## indium gallium aluminum antimonide InGaAlSb3 in P3m1, No. 156, +1% biaxial strain in the (0001) plane
AM05 results
volume: 31.4 Å³/atom

## AsGaIn2N2 in Imm2, No. 44
PBE results
volume: 18.4 Å³/atom

## BaIrO3 in Pm-3m
r2SCAN results
volume: 13.2 Å³/atom
experiment: volume = 13.79 Å³/atom (diffraction)

## ordered In0.5Ga0.5Sb0.25P0.75 in Cmm2, No. 35
PBE results
volume: 25.8 Å³/atom